orthorhombic Sc₄Ni₈Pt₈Zn₃Au [No. 42] was studied in HSE, where its theoretical band gap equals 0.0 eV. Within HSE, a (101)-oriented tetragonal Ca₄La₂As₃O₂ surface [No. 139] (film thickness 4.4 Å) is found to have a theoretical band gap of 0.0 eV. a (110)-oriented tetragonal TaPd surface [No. 123] (film thickness 5.9 Å) was studied in AM05, where its theoretical band gap equals 0.0 eV. A sheet of BiSb3Se4Te2 [Cm] (2 layers) was studied in HSE06@PBE, where its theoretical band gap equals 1.1 eV. monoclinic Ca₂Ge₃O₈ [No. 12] was studied in r²SCAN+D3(BJ)-ATM, where its theoretical band gap equals 3.9 eV. Within HSEsol, the (010) surface of cobaltite (cobalt sulfarsenide) (film thickness 5.5 Å) is found to have a theoretical band gap of 1.2 eV. Measurements on bulk CoAsS (cobaltite, Pca21) find a band gap of 0.6 eV (298 K). Within HSE, a (111)-oriented cubic IrRh₃ surface [No. 221] (film thickness 6.6 Å) is found to have a theoretical band gap of 0.0 eV. Within GGA-PBEsol, monoclinic MnRuIr₄ [No. 10] is found to have a theoretical band gap of 0.0 eV. A 2D sheet of monoclinic ScTeSe₄ [No. 12] (thickness of 2 layers) was studied in r²SCAN+D3(BJ), where its theoretical band gap equals 0.0 eV. The (11-20) surface of KTaO3 [R-3] (10.9 Å film) was studied in HISS, where its theoretical band gap equals 6.8 eV. In experiments on bulk KTaO3 (Pm-3m), the band gap is 3.5 eV (powder, diffuse reflectance). The (100) surface of MnCo4Ni4 [I4/mmm] (3.7 Å film) was studied in HSE12, where its theoretical band gap equals 0.0 eV. Within GGA-PBEsol, monoclinic Sc₂Zr₃TiNb₂C₈ [No. 12] is found to have a theoretical band gap of 0.0 eV. hexagonal Co₁₂NiPd₃ [No. 187] was studied in HSE, where its theoretical band gap equals 0.0 eV. Within HISS, a (112̄0)-oriented rhombohedral Sc₄Pt₂CuZn surface [No. 166] (film thickness 9.2 Å) is found to have a theoretical band gap of 0.0 eV. tetragonal Ta₃Au [No. 123] was studied in HSE, where its theoretical band gap equals 0.0 eV. When Ta3Au (A15, Pm-3n) is measured, the band gap is 0 eV (a metal, no gap). a (112̄0)-oriented hexagonal CaCuSb surface [No. 194] (film thickness 6.6 Å) was studied in HSE, where its theoretical band gap equals 1.1 eV.